We ran WC on MgSiN<sub>2</sub> in P3m1 (at p = 3 GPa) and found that its V/N is 10.7 A^3/atom.
When Mg3CoF8 in Cmmm (+1% biaxial strain in the (100) plane) is calculated with MACE-MPA-0 (machine-learned potential), the strain energy per atom is 1.634 meV/atom and the mean in-plane normal stress in the tension-positive convention is 2.208 GPa.
Experimentally, unstrained YBi2O4Cl (P4/mmm) has a volume of 16.46 Å³/atom (diffraction). We ran DFT (PBE) on YBi<sub>2</sub>O<sub>4</sub>Cl in P4/mmm (+0.75% strain applied along the [001] axis) and found that its V/N is 17.3 A^3/atom.
We ran PBE+U on AgCoHf<sub>2</sub>F<sub>11</sub> in C2/m and found that its magnetic moment is 0.20 Bohr magnetons per atom.
We ran DFT (PBE) on KLaZr2O6 in Amm2 (on the lattice of KLaTi2O6) and found that its average nearest-neighbor distance ⟨d<sub>NN</sub>⟩ is 2.096 Å and its mean distance d<sub>avg</sub> of the 6 nearest atoms from the Zr site is 1.996 Å.
In the lab, ZrSi (B27, Pnma) shows a formation enthalpy of -35.3 kcal/mol (298 K). When ZrSi in Cmmm is calculated with r2SCAN meta-GGA (remark: doubtful: it includes the strain energy of another functional's geometry), the formation energy from the elements is -0.55 eV/atom.
When Ni3Zn3Sn2 in Pmm2 (+2% uniaxial strain along [001]) is calculated with DFT (PBE), the V/N is 15.2 A^3/atom.
Measurements on MgAu (Pm-3m) at ambient pressure find a volume of 17.31 Å³/atom (diffraction). We ran MACE-MPA-0 (machine-learned potential) on CsCl-type MgAu (at p = 8 GPa) and found that its V/N is 16.5 A^3/atom.
Experiment gives ZrN (Fm-3m) a volume of 11.99 Å³/atom (diffraction). We ran r2SCAN meta-GGA on ZrN in P6<sub>3</sub>/mmc and found that its V/N is 12.1 A^3/atom.
We ran SevenNet-0 (machine-learned potential) on BaNbMnAs2 in I-4m2 and found that its V/N is 22.9 A^3/atom.
When Rb<sub>2</sub>Au<sub>2</sub>Zr<sub>2</sub>PN<sub>3</sub> in Fmm2 is calculated with vdW-DF-cx, the formation energy from the elements is -0.64 eV/atom.
When BaSrZr<sub>2</sub>O<sub>6</sub> in Pmm2 (+0.75% isotropic strain within the (001) plane) is calculated with r2SCAN meta-GGA, the a-axis lattice constant is 4.207 Å, the unit-cell parameter b is 8.412 Å, the cell parameter along the c axis is 4.162 Å, the density ρ is 5.675 g/cm3, the average nearest-neighbor distance ⟨d<sub>NN</sub>⟩ is 2.250 Å and the shortest O–X distance (X in the first shell) is 2.070 Å.
When a freestanding sheet of WS<sub>2</sub> (biaxial strain ε<sub>∥</sub> = -2%) is calculated with DFT (PBEsol), the lowest q = 0 optical phonon frequency ν<sub>opt</sub> (minus sign if imaginary) is 301.3 cm-1.
As measured, unstrained BaNi2As2 (I4/mmm) has a band gap of 0 eV (metallic, no gap). We ran DFT (PBE) on tetragonal BaNi2As2 in I4/mmm (+1.5% uniaxial strain along [001]) and found that its calculated electronic band gap is 0.00 eV.
We ran WC on TaNbP4 in Cm and found that its V/N is 15.7 A^3/atom.
When Ni<sub>7</sub>Si<sub>4</sub> in P-6m2 (-0.5% isotropic strain within the (0001) plane) is calculated with DFT (PBE), the calculated electronic band gap is 0.00 eV.
Measurements on unstrained ScPdSb (F-43m) find a band gap of 0.23 eV. We ran HSEsol on half-Heusler ScPdSb (+2.25% isotropic strain within the (110) plane) and found that its calculated electronic band gap is 0.26 eV.
We ran optB88-vdW on WTaSe<sub>2</sub>Te<sub>2</sub> in P3m1 (at p = 8 GPa) and found that its V/N is 21.9 A^3/atom.
We ran DFT-LDA on Ta2VC3 in Immm and found that its longest Ta–neighbour distance in the first coordination sphere is 2.200 Å.
When VCuCl<sub>2</sub>F in P2/m is calculated with r2SCAN meta-GGA (remark: not the ground state), the maximum local spin moment is 2.654 μB.
As measured, BP (F-43m) has a formation enthalpy of -115.5 kJ/mol (298 K, fluorine combustion calorimetry). We ran DFT (PBEsol) on BP in Fm-3m and found that its formation energy from the elements is 0.55 eV/atom.
When SnSi<sub>4</sub>C<sub>3</sub>Ge<sub>2</sub> in P3m1 is calculated with rVV10, the average DOS within approximately ±0.2 eV of the Fermi level is 0.230 states/eV per atom.
We ran DFT (PBE) on Pb<sub>2</sub>ZrTiO<sub>6</sub> in I4mm (-1.6% isotropic strain within the (001) plane) and found that its V/N is 14.1 A^3/atom.
We ran vdW-DF-cx on In<sub>2</sub>B<sub>3</sub>N<sub>5</sub> in Fmm2 (at p = 1 GPa) and found that its V/N is 11.1 A^3/atom.